hexagonal La₂O₃ (space group No. 164)
functional: HSE06@PBE
calculated E_gap: 5.7 eV
measured: band gap = 5.5 eV (optical edge)